Crystal & Symmetry & Functional & Remark & Result & observed \\
\hline
antiperovskite Ca3GeN & - & DFT (PBEsol) & - & cell volume per atom 21.5 A^3/atom & volume = 21.53 Å³/atom (diffraction) \\
Zn2TeO5 & C2/c & hybrid DFT (HSE06) & - & calculated min. direct gap 3.36 eV; theoretical density 6.26 g cm⁻³; energy relative to the most stable decomposition products 22 meV atom⁻¹ & - \\
rhombohedral AlGa3O6 & R-3 & DFT (r2SCAN) & - & net magnetization 0.00 μB per atom & - \\
monoclinic LaBa3O4 & C2/m & DFT (r2SCAN) & - & dω/dP of the highest-frequency Γ-point mode 5.66 cm⁻¹ per GPa; mode Grüneisen parameter of the highest-frequency zone-center phonon 1.31; pressure coefficient of the highest-frequency Raman mode 5.66 cm⁻¹ per GPa; smallest zone-centre mode Grüneisen parameter γi (ω > 50 cm⁻¹) 1.21; hydrostatic bulk modulus 83 GPa; ω_max(Γ) without LO-TO splitting 362 cm⁻¹ & - \\
tetragonal SnZrTe & P4/nmm & r²SCAN, for the best-conducting or the mean polarisation & above a zero of ε1 at 0.77 eV that is too damped to count & lowest plasmon energy ħω_p (highest-conductivity or averaged polarization) 17.26 eV & - \\
orthorhombic NiTaB & Cmcm & DFT (r2SCAN) & - & ratio of the two largest principal plasma energies (smaller/larger) 0.92; α_sol (flat surface) 44 %; T_vis (daylight, 10 nm thick film) 19 %; localised surface plasmon Q factor (−ε1/ε2) for 555 nm light 0.00; 555 nm reflectivity 52 %; variation of reflectance R with polarisation at 555 nm 8 points & - \\
orthorhombic CdCu2GeSe2S2 & Pmn2_1 & DFT (r2SCAN) & - & εs 11.8 & - \\
monoclinic Li3CsTe2 & C2/m & DFT (r2SCAN) & - & cell volume per atom 30.6 A^3/atom & - \\